Crystal & Symmetry & System & Method & Remark & Result & experiment \\
\hline
tetragonal BaRuIrGe$_2$(100) surface & I$\bar{4}$m2 & 8.5 Å film & HISS & - & calculated E$_g$^dir 0.431 eV & - \\
monoclinic Cd$_3$O$_2$Cl$_2$(010) surface & P2$_1$/c & 10.1 Å film & r²SCAN & - & calculated E$_g$^dir 1.913 eV & - \\
trigonal Pb$_2$CdSTe$_2$(11$\bar{2}$0) surface & P$\bar{3}$m1 & 6.5 Å film & HSE06 & - & calculated E$_g$^dir 1.279 eV & - \\
trigonal Al$_2$Si$_2$P$_3$Br$_3$ & P31m & 2D sheet, 1 layer & GW (G0W0@r2SCAN) & - & calculated E$_g$^dir 4.247 eV & - \\
cubic Cs$_2$PoAt$_6$(111) surface & Fm$\bar{3}$m & 13.8 Å film & r²SCAN & - & calculated E$_g$^dir 1.342 eV & - \\
orthorhombic zinc diphosphide & Pna2$_1$ & - & PBEsol & - & calculated E$_g$^dir 1.744 eV & ZnP2 (P43212): smallest direct gap 2.46 eV (at an unstated temperature) \\
monoclinic bismuth selenoiodide & P2$_1$/m & 2D sheet, 3 layers & HSE12 & - & calculated E$_g$^dir 2.539 eV & BiSeI (Pnma): smallest direct gap 1.39 eV (film, room-temperature photoluminescence peak) \\
rhombohedral ordered Cd$_{0.25}$Zn$_{0.75}$Te(11$\bar{2}$0) surface & R3m & 6.5 Å film & HSE06 & - & calculated E$_g$^dir 2.515 eV & - \\
Zn2ZrF8 & C2/m & (001) surface, 4.3 Å film & WC & - & calculated E$_g$^dir 5.045 eV & - \\
trigonal BeCdSSe & P3m1 & - & HSE06 & - & calculated E$_g$^dir 2.045 eV; hole effective mass (harmonic mean over directions) 0.444 mₑ & - \\
monoclinic Ba$_2$HgO$_2$Br$_2$ & C2/m & - & HSE06 & - & calculated E$_g$^dir 5.099 eV & - \\
monoclinic ruthenium tetraphosphide(010) surface & - & 4.7 Å film & HSEsol & - & calculated E$_g$^dir 0.993 eV & bulk RuP4 (r, CdP4 type, P21/c): band gap 0.38 eV (powder, 300 to 500 K, thermal gap, twice the resistivity activation energy, resistivity vs temperature) \\
pyrite-type lead dioxide(001) surface & - & 5.4 Å film & HSE06 & - & calculated E$_g$^dir 1.595 eV & - \\
NaAlSe2 & I4/mcm & (100) surface, 11.3 Å film & PBEsol & - & calculated E$_g$^dir 2.405 eV & - \\
cubic barium hexafluorosilicate(110) surface & Fm$\bar{3}$m & 15.1 Å film & HSE06 & - & calculated E$_g$^dir 6.946 eV & - \\
monoclinic Ga$_3$AlN$_2$As$_2$(010) surface & Cm & 8.9 Å film & HSE06 & - & calculated E$_g$^dir 0.887 eV & - \\
orthorhombic Ba$_2$CdBi$_2$(100) surface & Cmc2$_1$ & 5.0 Å film & HSE06 & - & calculated E$_g$^dir 1.326 eV & - \\
monoclinic InGa$_3$AlP$_5$ & Cm & - & HSE06 & - & calculated E$_g$^dir 2.143 eV & - \\
monoclinic scandium(III) sulfide(010) surface & C2/c & 21.7 Å film & r²SCAN & - & calculated E$_g$^dir 1.530 eV & bulk Sc2S3 (Fddd): band gap 2.78 eV \\
monoclinic Cs$_2$PbSbH(010) surface & P2$_1$/m & 7.0 Å film & HSE06 & - & calculated E$_g$^dir 1.419 eV & - \\
La2OS2 & - & (010) film, about 8 Å thick (on the ordered crystal's own axes) & PBEsol & - & calculated E$_g$^dir 2.087 eV & - \\
sanguite (potassium copper trichloride) & - & (001) face, 8.6 Å film & PBEsol & not the ground state; doubtful & calculated E$_g$^dir 0.185 eV & - \\
wolframite-type scandium niobate(010) surface & P2/c & 5.7 Å film & HSE06 & - & calculated E$_g$^dir 5.598 eV & ScNbO4 (P2/c): optical gap 4.8 eV (from a fit with excitons, not a Tauc plot, at room temperature, by diffuse reflectance, on a powder) \\
orthorhombic LiCNS(010) surface & Pnma & 5.4 Å film & r²SCAN & doubtful: the cells may differ in a second way, such as a distortion that only some of them made, so their differences needn't come from the stated change & calculated E$_g$^dir 4.208 eV & - \\